copper(I) chloride (space group Fm-3m) / SevenNet-0 (machine-learned potential) / cell volume per atom 16.6 A^3/atom [experiment: CuCl (P63mc): volume = 21.25 Å³/atom (diffraction)]